Crystal	Symmetry	System	Method	Remark	Atomic volume [Å³/atom]	measured
Ti2Nb2VFe	C2/m, monoclinic	-	DFT (r2SCAN)	-	16.0	-
CaAgSi3	I4mm, tetragonal	-	SevenNet-0 (machine-learned potential)	doubtful: it relaxed to a cell whose proportions differ from the given one's by over 8%	18.9	-
Au3InBi2	I4/mmm	-	SevenNet-0 (machine-learned potential)	-	26.1	-
LaPdCuGa	R3m, rhombohedral	-	SG4	-	19.7	-
ZrSi3CGe3	Pmm2, orthorhombic	-	DFT (LDA)	-	19.2	-
Bi3AsSe6	R3m, rhombohedral	-1% biaxial strain in the (0001) plane	DFT (LDA)	-	25.5	-
Ag2GeTe3	Cm, monoclinic	-	N12	-	30.9	-
BaSnHgO2Cl2	Cm, monoclinic	-	MACE-MPA-0 (machine-learned potential)	-	24.2	-
gallium phosphate	I-4, tetragonal	-	PBEsol+D3	doubtful: it relaxed to a cell whose proportions differ from the given one's by over 8%	13.5	GaPO4 (P3121): volume 12.60 Å³/atom (173 K, diffraction)
strontium peroxide	Cmcm, orthorhombic	-	sX-LDA	-	16.4	SrO2 (I4/mmm): volume 13.76 Å³/atom (diffraction)
K2Ca2PAs	P4mm	-	DFT-PBEsol	-	31.5	-
AuPdCuSn	I-4m2, tetragonal	-	HSEsol	-	15.9	-
GeSi8C	R3m	at 4 GPa	DFT-PBEsol	-	17.6	-
Pt5Rh	P-62m, hexagonal	-	PET-OMat-S (machine-learned potential)	-	15.4	-
Ag3Au3O4	R-3m, rhombohedral	-	hybrid DFT (HSE06)	-	17.2	-
Sc2GeSi2	P4/mbm, tetragonal	-	SG4	-	17.4	-